crystal  symmetry  case  functional  remark  result  observed
orthorhombic PtAsO2F6  Cmmm, #65  -  HSE06+D3(BJ)  -  volume per atom 14 Å³/atom  -
orthorhombic FrPdSe2  Cmcm, #63  -  HSE06 hybrid DFT  -  DOS near E_F (about ±0.2 eV) 0.757 states/eV per atom  -
orthorhombic B2NP  Pmn21, #31  -  HLE17  -  effective mass of electrons 0.55 m_0  -
rhombohedral ordered Cd0.6Hg0.4Se0.2Te0.8  R3m, #160  -1.6% equibiaxial strain in (10-10)  Stillinger-Weber (force field)  -  volume per atom 32 Å³/atom  -
MnP-type nickel monogermanide  -  -3% equibiaxial strain in (001)  HSE12s  -  theoretical VBM–CBM gap 0.0 eV  -
orthorhombic Ba2Bi3  Immm, #71  -1% equibiaxial strain in (001)  r2SCAN meta-GGA  -  lattice parameter a 4.761 Å; lattice parameter b 7.901 Å; lattice parameter c 10.30 Å; crystallographic density D_x 7.727 g/cm^3; average nearest-neighbor distance ⟨d_NN⟩ 3.428 Å; shortest Ba–neighbor distance in the first coordination shell 3.679 Å  Ba2Bi3 (Immm): a = 4.819, b = 7.989, c = 9.982 Å (293 K, diffraction, on the paper's own axes)
hexagonal SrPd2In  P63/mmc, #194  uniaxial strain ∥ [11-20]: +1%  HSE06 hybrid DFT  -  DOS near E_F (about ±0.2 eV) 0.380 states/eV per atom; energy difference ΔE with respect to the unstrained lattice 0.935 meV atom⁻¹; applied uniaxial stress (σ > 0 for tension) 1.233 GPa  -
monoclinic ordered BeCd0.5Zn0.5SeS  C2, #5  -  DFT (PBEsol)  without LO-TO splitting  highest-frequency Γ mode without LO–TO splitting 531 cm-1  -